DFT results

PX-phase PbTiO₃; r²SCAN; cell volume per atom 14.7 A^3/atom; vs measured: volume = 14.65 Å³/atom (293 K, diffraction)
Fe₄Ni₂Pt (I4₁/amd); r²SCAN; cell volume per atom 12.1 A^3/atom
Mg5CrAs4 (I212121); r2SCAN+rVV10; cell volume per atom 23.0 A^3/atom
ScCrTaO₇ (Ima2); r2SCAN+rVV10; cell volume per atom 13.8 A^3/atom